DFT results

TlLiCu2Br4 [I222, orthorhombic]
functional: HSE06
theoretical energy gap: 3.75 eV

Ti2TaAu [Ama2]
functional: PBEsol+DMFT
theoretical energy gap: 0.00 eV

Ag2SnCdCl6 [R3, rhombohedral]
functional: HSE06
cell volume per atom: 26.2 Å³ per atom

CrIr3 [Pm-3m, cubic], uniaxial ε_[111] = +3%, ε⊥ = 0
functional: r2SCAN
lowest optical phonon frequency at Γ (imaginary shown as negative): 112.0 cm⁻¹

Nb4Pd [C2/m]
functional: HSE06
cell volume per atom: 17.1 Å³ per atom

SiF4 [I-43m], at 2 GPa
functional: LAK
theoretical energy gap: 8.64 eV

MgPb3Sn2Se6 [P3m1, trigonal], shear strain of +3.6% between the [11-20] and [1-100] directions
functional: rSCAN
remark: doubtful: the gap is so narrow that the bands may be crossed or inverted
theoretical energy gap: 0.09 eV

ordered AlP0.75Sb0.25 [Amm2, orthorhombic], under uniaxial strain of -1.2% in the [100] direction
functional: PET-OMAD-S (machine-learned potential)
average lattice thermal conductivity at 300 K: 27.01 W/(m K)
isotopically pure lattice thermal conductivity κ_pure at 300 K, averaged over x, y and z: 27.32 W/(m K)

BaSr2CaTe4 [P2/m], -0.5% biaxial strain in the (100) plane
functional: PBEsol
static k value: 12.8

Ge11Si5 [P3m1]
functional: PBEsol
cell volume per atom: 21.8 Å³ per atom

M'-type yttrium tantalate, -1% (010) biaxial strain
functional: CHGNet 0.3.0 (machine-learned potential)
strain energy: 1.881 meV per atom
average of the two in-plane principal stresses (tension taken as positive): -2.521 GPa

KAlSbH [R3m, rhombohedral], +2% equibiaxial strain in (0001), other strain components zero
functional: PBEsol
strain energy: 5.270 meV per atom
average of the two in-plane principal stresses (tension taken as positive): 1.628 GPa

BeZnTe2 [P3m1, trigonal], -1.5% (0001) biaxial strain
functional: r2SCAN
cell volume per atom: 25.0 Å³ per atom

h-BN-type magnesium oxide
functional: PET-MAD-S 1.6 (machine-learned potential)
cell volume per atom: 11.0 Å³ per atom
lab value: MgO (Fm-3m): volume 9.35 Å³/atom (300 K, diffraction)

InAlPAs [Pmm2, orthorhombic]
functional: r2SCAN
remark: without LO-TO splitting
highest optical phonon frequency at Γ: 413 cm⁻¹

MgPb4S4Se [C2/m, monoclinic]
functional: rVV10
remark: doubtful: it includes the strain energy of another functional's geometry
heat of formation: -0.80 eV per atom

PtNi3Ge2 [P4mm, tetragonal]
functional: PBEsol
heat of formation: -0.36 eV per atom

CaH2S2 [P-3m1, trigonal]
functional: HSE06+BSE
binding energy Eb of the lowest-energy direct exciton: 0.806 eV
spectral position of the lowest-energy bright exciton: 4.349 eV
refractive index n at 589 nm with electron-hole interaction: 2.081

SnZrBr6 [R-3, rhombohedral]
functional: HSE06
unit-cell edge length a: 6.990 angstrom
c-axis length: 19.09 angstrom
ρ_calc: 4.252 g/cm³
average nearest-neighbor distance: 2.676 angstrom

Ni2AuIn [P4/mmm, tetragonal]
functional: PBEsol
second-order elastic constant C33: 210.2 GPa
second-order elastic constant C44: 98.61 GPa
isotropic Poisson ratio (VRH): 0.325
polycrystalline P-wave velocity: 4.550 km s⁻¹
polycrystalline transverse sound velocity: 2.316 km s⁻¹
Debye temperature (elastic): 319.5 K

antimony selenide (Sb2Se3) [P-3m1, trigonal]
functional: r2SCAN+D3(BJ)
heat of formation: -0.27 eV per atom
lab value: Sb2Se3 (Pnma): formation enthalpy -30.5 kcal/mol (298 K, high-temperature calorimetry)

BaLaS2F [P4/nmm]
functional: HSE06
cell volume per atom: 26.1 Å³ per atom

Cd2HgZnSe4 [Cm, monoclinic]
functional: PBEsol
bulk modulus B0: 54 GPa

RbLiZnF6 [P312, trigonal], under uniaxial strain of +0.75% in the [0001] direction
functional: BEEF-vdW
cell volume per atom: 16.8 Å³ per atom

RuIr [Pmma, orthorhombic]
functional: PBEsol
electron-phonon coupling constant λ: 0.426
electron mean free path at 300 K: 7.194 nm

Ge2BiSbTe5 [Cm, monoclinic]
functional: HSE06
cell volume per atom: 32.4 Å³ per atom

HgZn3Se4 [Amm2]
functional: PET-OMAD-S (machine-learned potential)
average lattice thermal conductivity at 300 K: 2.528 W/(m K)
isotopically pure lattice thermal conductivity κ_pure at 300 K, averaged over x, y and z: 2.578 W/(m K)

LiZrNO [Pmmn, orthorhombic]
functional: PBEsol
heat of formation: -2.18 eV per atom

Ti2WAl3 [Cmmm]
functional: N12
mean density of states in a window of roughly ±0.2 eV centred on EF: 0.675 states/eV per atom

barium oxide (BaO) [F-43m, cubic]
functional: GW (G0W0 from PBEsol)
theoretical direct band gap: 4.852 eV
lab value: BaO (NaCl type, Fm-3m): smallest direct gap 3.98 eV (single crystal, 2 K, direct gap at X point)

Cs2TaSCl5 [I4mm, tetragonal]
functional: PBEsol
heat of formation: -1.70 eV per atom

Ba2LaSbO6 [Fm-3m, cubic]
functional: PBEsol
theoretical energy gap: 4.17 eV